Calculated properties

| crystal | space group | system | functional | result | experimental value |
|---|---|---|---|---|---|
| CsNa2As | Pmmn | - | rSCAN | calculated direct band gap 0.587 eV | - |
| Li6 O6 U1 | No. 166 | +1% uniaxial strain parallel to [11̄00] | BEEF-vdW | average volume per atom 11.8 Å3/atom | unstrained Li6 O6 U1 (R-3m): volume = 11.35 Å³/atom (diffraction) |